DFT-r2SCAN run on cubic Tl2LiYI6 in No. 225 finished: calculated smallest valence-to-conduction band gap at the same k-point = 2.901 eV
DFT (LDA) run on Al2S3 in C2/m finished: ΔE relative to I41md = -55.57 meV per atom
DFT-r2SCAN run on tetragonal Cs2GeClBr5 in No. 107 (remark: doubtful) finished: orientationally averaged effective hole mass (harmonic average) = 1.299 mₑ
SOGGA run on trigonal BTeF in No. 156 (remark: doubtful) finished: orientationally averaged effective hole mass (harmonic average) = 0.261 mₑ
DFT-r2SCAN run on orthorhombic CsRb2MgBr5 in No. 71, ε_biax = +0.75% in the (100) plane finished: static ε_r = 6.7
rVV10 run on trigonal Zr2SSeTe2 in No. 156, ε_biax = -3% in the (0001) plane, all other strains zero finished: lowest optical phonon frequency at Γ (imaginary shown as negative) = 27.86 cm-1
optB88-vdW run on trigonal Ga4P2AsSb in No. 156 finished: E_f = -0.27 eV per atom
DFT-r2SCAN run on trigonal TaNb2VC4 in No. 156 finished: volumetric mass density = 7.850 g/cc, average distance from each atom to its closest neighbor = 2.094 Å, lattice parameter along the a axis = 3.626 Å, lattice constant c = 8.655 Å, ⟨d⟩ from the V site to its 4 NNs = 2.096 Å
r2SCAN+rVV10 run on ZnIn4As4S in R3m (remark: doubtful: the gap is so narrow that the bands may be inverted) finished: orientationally averaged effective hole mass (harmonic average) = 0.066 mₑ
SevenNet-0 (machine-learned potential) run on NbRh3Ga2 in P4/mmm (remark: without LO-TO splitting) finished: highest Γ-point phonon frequency = 237 cm-1
MACE-MPA-0 (machine-learned potential) run on tetragonal Cs2ThCl5I in No. 107 finished: E_f = -2.18 eV per atom
optB86b-vdW run on hexagonal Hf6PtAl2 in No. 189, ε_biax = -3% in the (11-20) plane, all other strains zero finished: density of states within about 0.2 eV of the Fermi energy = 0.838 states/eV per atom
r2SCAN+rVV10 run on trigonal TiHfS3Se in No. 156 (remark: doubtful: the gap is so narrow that the bands may be inverted) finished: orientationally averaged effective hole mass (harmonic average) = 0.166 mₑ
PBEsol+DMFT run on orthorhombic Ca2RhCuGa in No. 44, under 2 GPa finished: max. long-lived d moment (PM state) = 0.038 μ_B, maximum instantaneous local moment of a d shell = 1.026 μ_B, mass enhancement m*/m = 1.026
DFT-PBEsol run on Ag2AlAsS4 in P1 finished: orientationally averaged effective hole mass (harmonic average) = 0.974 mₑ, Voigt–Reuss–Hill shear modulus = 14.94 GPa, aggregate Young's modulus Y (VRH) = 40.43 GPa, Hill-averaged Poisson ratio = 0.353, polycrystalline longitudinal sound velocity = 3.852 km s⁻¹
DFT-r2SCAN run on tetragonal tungsten digermanide in No. 139, [100] axis strained uniaxially by +0.75% finished: volume = 15.1 Å³/atom
DFT-PBEsol run on HfZr2B6 in P6/mmm (remark: without LO-TO splitting) finished: highest Γ-point phonon frequency = 803 cm-1
DFT-PBEsol run on rhombohedral Ti2VMoC4 in No. 160 finished: single-crystal elastic constant C33 = 530.5 GPa, single-crystal elastic constant C44 = 221.8 GPa, Hill-averaged Poisson ratio = 0.228, polycrystalline longitudinal sound velocity = 9.585 km s⁻¹, transverse sound velocity v_t of the polycrystalline aggregate = 5.687 km s⁻¹, Debye temperature from elastic wave velocities = 880.9 K
SG4 run on cubic Sr6SnPbNF in No. 216 finished: E_f = -1.15 eV per atom
optB88-vdW run on 4Hb-tantalum disulfide, ε_biax = +1% in the (0001) plane finished: density of states within about 0.4 eV of the Fermi energy = 0.568 states/eV per atom, ΔE vs. the undeformed cell = 2.776 meV per atom, mean in-plane stress σ_∥ (positive = tensile) = 2.219 GPa
DFT-r2SCAN run on Hf2Zr4B3C in C2 finished: volumetric mass density = 7.686 g/cc, average distance from each atom to its closest neighbor = 2.348 Å, lattice parameter along the a axis = 5.890 Å, length of lattice vector b = 10.15 Å, lattice constant c = 5.881 Å, β (conventional cell) = 109.6 degrees
DFT-PBEsol run on orthorhombic ZrPdGeSi in No. 31 finished: E_f = -0.66 eV per atom
PET-MAD-S 1.6 (machine-learned potential) run on tetragonal La3ZnSn2 in No. 123 finished: lowest optical phonon frequency at Γ (imaginary shown as negative) = 42.91 cm-1
DFT (LDA) run on rhombohedral Mg4STe3 in No. 160 finished: conduction-band effective mass = 0.21 mₑ
HSE06+D3(BJ) run on AlIn3O4Cl4 in Fmm2 finished: conduction-band effective mass = 0.36 mₑ
DFT-PBEsol run on CuSiNS in P63mc finished: volume = 18.8 Å³/atom
DFT-r2SCAN run on tetragonal Sr2MoWO8 in No. 82 finished: volumetric mass density = 5.483 g/cc, average distance from each atom to its closest neighbor = 1.919 Å, lattice parameter along the a axis = 5.433 Å, lattice constant c = 11.96 Å, average distance between W and its 4 nearest neighbours = 1.795 Å, average distance between Mo and its 4 nearest neighbours = 1.778 Å
MACE-MPA-0 (machine-learned potential) run on tetragonal Cd2Zn2SeTe3 in No. 115 finished: volume = 31.4 Å³/atom
DFT-r2SCAN run on LaTiTaO6 in P-31c, +0.5% biaxial strain in the (0001) plane finished: lattice strain perpendicular to the (0001) planes = -0.564 %
DFT (LDA) run on monoclinic Cd2Si2P3As in No. 5 finished: orientationally averaged effective hole mass (harmonic average) = 0.222 mₑ
optB88-vdW run on rock-salt lead(II) sulfide, [110] axis strained uniaxially by +0.5% (remark: without LO-TO splitting) finished: highest Γ-point phonon frequency = 42 cm-1 [experimental value: unstrained PbS (Fm-3m): highest zone-centre phonon = 65.04 cm⁻¹ (300 K, zone-centre TO phonon)]
DFT-PBEsol run on tetragonal Co6CuRuAl4 in No. 107 finished: volume = 11.6 Å³/atom